AgS$_2$Zr (R3m, no. 160), in the LiZrS$_2$ lattice by DFT (LDA) → density of states within about 0.2 eV of the Fermi energy 0.347 states/eV per atom, average band velocity magnitude at E$_F$ 5.218 10⁵ m/s
Pb2AlBiO6 (Fm-3m), at 4 GPa by DFT-PBEsol → electron band mass 0.23 m_0
Bi$_2$KLiO$_6$ (R3m, no. 160) by DFT-r2SCAN → density 6.259 g/cm3, average nearest-neighbor distance 2.135 angstrom, a-axis length 5.829 angstrom, c 15.15 angstrom, mean Bi-site bond distance (CN = 3) 2.122 angstrom
PbTi2HfO6 (R32) by DFT-PBE → magnetic moment 0.17 μB per atom
NbP (niobium phosphide) (P$\bar{6}$m2, no. 187) by PET-MAD-S 1.6 (machine-learned potential) → formation energy from the elements -1.11 eV atom⁻¹
Ru2CaBaO6 (P4/mmm, no. 123) by DFT-PBE → density 6.252 g/cm3, average nearest-neighbor distance 2.138 angstrom, a-axis length 3.987 angstrom, c 7.947 angstrom, mean Ca-site bond distance (CN = 12) 2.753 angstrom
ZnGa2 (I4/mcm) by DFT (LDA) (remark: doubtful: it includes the strain energy of another functional's geometry) → formation energy from the elements 0.08 eV atom⁻¹
zincblende magnesium sulphide by SCAN (remark: without LO-TO splitting) → highest phonon wavenumber at q = 0 (without LO–TO splitting) 338 cm⁻¹ [experimental value: MgS (Fm-3m): highest zone-centre phonon 240 cm⁻¹ (infrared spectroscopy)]
SnPb4SSe4 (C2/m) by PET-OMat-S (machine-learned potential) → volume per atom 29.0 Å3/atom
FeCo2Ni (P3m1), on the lattice of IrCo2Ni by DFT-PBE → density of states within about 0.2 eV of the Fermi energy 0.993 states/eV per atom, average band velocity magnitude at E$_F$ 2.777 10⁵ m/s, degree of spin polarisation around E$_F$ -67.22 %, largest on-site spin moment 2.657 Bohr magnetons, intraband plasma frequency ω$_p$ (isotropic average) 5.536 eV, basal-plane Drude plasma energy ħω_p 5.759 eV
hexagonal dinickel silicide, pressurized to 6 GPa by DFT-r2SCAN → density of states within about 0.2 eV of the Fermi energy 0.522 states/eV per atom
Ag$_2$ClI (R$\bar{3}$m, no. 166) by PET-OMat-S (machine-learned potential) → formation energy from the elements -0.41 eV atom⁻¹
CdTe$_2$Zn (P3m1, no. 156), -2% uniaxial deformation along [11$\bar{2}$0] by DFT-PBE → a-axis length 4.515 angstrom, c 7.483 angstrom, density 5.523 g/cm3, average nearest-neighbor distance 2.722 angstrom, shortest center-to-vertex distance in the Te coordination polyhedron 2.679 angstrom, d$_{max}$ from Te to its first coordination shell 2.853 angstrom
Si$_2$TiZr (Pmmm, no. 47) by RPBE → density of states within about 0.2 eV of the Fermi energy 0.538 states/eV per atom, average band velocity magnitude at E$_F$ 4.117 10⁵ m/s
LaO$_6$RbSrTe (F$\bar{4}$3m, no. 216), pressurized to 1.5 GPa by DFT-PBE → a-axis length 8.586 angstrom, density 5.620 g/cm3, average nearest-neighbor distance 2.208 angstrom, shortest center-to-vertex distance in the Sr coordination polyhedron 3.042 angstrom, d$_{max}$ from Sr to its first coordination shell 3.042 angstrom, volume change -1.271 %
O$_6$Pb$_2$SnTi (Amm2, no. 38), +2.4% shear deformation between [010] and [001] by DFT-PBEsol (remark: doubtful: the cells may differ in a second way, such as a distortion that only some of them made, so their differences needn't come from the stated change) → harmonic mean of the directional hole effective masses 0.800 m_0, elastic strain energy 0.687 meV per atom, tangential stress 1.194 GPa
La$_2$NiO$_{10}$Ti$_3$ (I$\bar{4}$m2, no. 119), (110) plane strained biaxially by +3%, remaining dimensions unchanged by DFT-PBEsol → average nearest-neighbor distance 1.997 angstrom, shortest center-to-vertex distance in the O coordination polyhedron 1.834 angstrom, d$_{max}$ from O to its first coordination shell 1.987 angstrom
CdHgTe$_2$ (P4/mmm, no. 123) by MACE-MPA-0 (machine-learned potential) → volume per atom 29.4 Å3/atom
IrRuNi6Si8 (Pm) by MACE-MPA-0 (machine-learned potential) → lowest q = 0 optical phonon frequency ν$_{opt}$ (minus sign if imaginary) 83.30 cm⁻¹
CdN$_2$Si (R3m, no. 160) by PET-OMAD-S (machine-learned potential) → formation energy from the elements -0.24 eV atom⁻¹
Bi$_2$O$_6$Sr (P$\bar{3}$1m, no. 162), +1.5% uniaxial deformation along [0001] by DFT-PBEsol → volume per atom 16.2 Å3/atom [experimental value: unstrained Bi2O6Sr (P-31m): volume 15.77 Å³/atom (diffraction)]
AlGaIn2Sb4 (Pm, no. 6) by DFT-PBEsol → lowest q = 0 optical phonon frequency ν$_{opt}$ (minus sign if imaginary) 30.20 cm⁻¹
MgO$_4$Zn$_3$ (P3m1, no. 156), +3% uniaxial deformation along [0001] by DFT (LDA) → volume per atom 11.7 Å3/atom
Hf$_3$O$_8$W (Amm2, no. 38) by MS2 → computed VBM–CBM gap 0.00 eV
zincblende gallium(III) nitride, +1.6% uniaxial deformation along [001] by GFN1-xTB (tight binding) → volume per atom 13.0 Å3/atom [experimental value: unstrained GaN (P63mc): volume 11.52 Å³/atom (diffraction)]
Au$_2$Ni$_3$Sb$_2$ (Cm, no. 8) by DFT-r2SCAN → density of states within about 0.2 eV of the Fermi energy 0.554 states/eV per atom
AlO$_3$V (R3c, no. 161) by PET-OMat-S (machine-learned potential) → C$_{44}$ 83.79 GPa, Poisson's ratio (Hill) 0.311, polycrystalline longitudinal sound velocity 8.764 km s⁻¹, v$_t$ (polycrystal) 4.588 km s⁻¹, θ$_D$ from elastic constants 715.8 K
Ge$_2$SiSn (P$\bar{4}$m2, no. 115) by MS2 (remark: doubtful: it includes the strain energy of another functional's geometry) → formation energy from the elements 0.09 eV atom⁻¹
Ba$_2$O$_6$TiZr (Pmm2, no. 25) by DFT-PBEsol → computed minimum vertical band gap 2.687 eV
In$_8$S$_2$Se$_3$Te$_3$ (P3m1, no. 156) by optB88-vdW → volume per atom 32.9 Å3/atom
SSeW, two-dimensional structure, +0.8% in-plane biaxial strain by PET-MAD-S 1.6 (machine-learned potential) (remark: without LO-TO splitting) → highest phonon wavenumber at q = 0 (without LO–TO splitting) 404 cm⁻¹
AgAsClNi (R3m, no. 160) by DFT-r2SCAN → density of states within about 0.2 eV of the Fermi energy 0.668 states/eV per atom, average band velocity magnitude at E$_F$ 2.747 10⁵ m/s